We ran r2SCAN on Ti3Ni3GeSi2 (P-6) (remark: doubtful: it includes the strain energy of another functional's geometry) and found that its E_f is -0.78 eV per atom. When Ta3W3Al2 (R32) is calculated with PET-OMAD-S (machine-learned potential), the E_f is -0.10 eV per atom. We ran r2SCAN on Ge5Si3Sn2 (R3m, #160) and found that its E_f is 0.09 eV per atom. We ran PBE on Cu2InLa2 (P4/mbm, #127) and found that its E_f is -0.35 eV per atom. When GaAsP2Se6 (R3) is calculated with rVV10, the E_f is -0.09 eV per atom. When BrClN2Ti2 (R3m, #160) is calculated with PBE+D3(BJ), the E_f is -1.55 eV per atom. We ran MACE-MPA-0 (machine-learned potential) on Cs2AgInBr5Cl (I4mm) and found that its E_f is -1.34 eV per atom. When AlAuGa (P4mm, #99) is calculated with optB88-vdW (remark: doubtful: it includes the strain energy of another functional's geometry), the E_f is -0.17 eV per atom. We ran PBE on Co2Sc2SiSn (Fmm2, #42) and found that its E_f is -0.28 eV per atom. When an isolated sheet of CaI6Mg2 (C2/m, #12) (1L) is calculated with LDA (remark: doubtful: it includes the strain energy of another functional's geometry), the E_f is -1.58 eV per atom. We ran PET-OMat-S (machine-learned potential) on Al2SSe (R3m, #160) (remark: doubtful: it includes the strain energy of another functional's geometry) and found that its E_f is -0.77 eV per atom. We ran rev-vdW-DF2 on an isolated sheet of As2Cl2CoP (C2, #5) (1L) and found that its E_f is -0.17 eV per atom. When AsIn6Sb5 (Cm, #8) is calculated with r2SCAN, the E_f is -0.26 eV per atom. We ran r2SCAN on an isolated sheet of Ge3S2Se6Sn (remark: doubtful: it includes the strain energy of another functional's geometry) and found that its E_f is -0.21 eV per atom. When Al2TeSe (R3m) is calculated with r2SCAN+rVV10 (remark: doubtful: it includes the strain energy of another functional's geometry), the E_f is -0.59 eV per atom. We ran PET-OMat-S (machine-learned potential) on MoSi4W (Cmmm, #65) and found that its E_f is -0.41 eV per atom. When rubidium hexafluoroantimonate (R-3, #148) is calculated with PBEsol, the E_f is -2.57 eV per atom. When TiSi2 (Fddd) is measured, the formation enthalpy is -160 kJ/mol (mass spectrometry). When C54 TiSi2 (Fddd) is calculated with PBEsol (remark: doubtful: it includes the strain energy of another functional's geometry), the E_f is -0.67 eV per atom. When O6Se2Si (P2_1/c, #14) is calculated with SevenNet-l3i5 (machine-learned potential), the E_f is -1.36 eV per atom. When BaHfO6SrZr (Cm, #8) is calculated with PBEsol, the E_f is -3.46 eV per atom. We ran MACE-MPA-0+D3(BJ) (machine-learned potential) on hafnium trisulfide (P2_1/m, #11) and found that its E_f is -1.38 eV per atom. We ran PET-OMat-S (machine-learned potential) on Se4TiZr (P2/m, #10) (remark: doubtful: it includes the strain energy of another functional's geometry) and found that its E_f is -1.19 eV per atom. We ran PBEsol on Fe2MnNi3 (P2/m, #10) and found that its E_f is -0.01 eV per atom. When As2NiTe2Zn (Pmn2_1, #31) is calculated with PET-OMat-S (machine-learned potential) (remark: doubtful: it relaxed to a cell whose proportions differ from the given one's by over 8%), the E_f is -0.08 eV per atom.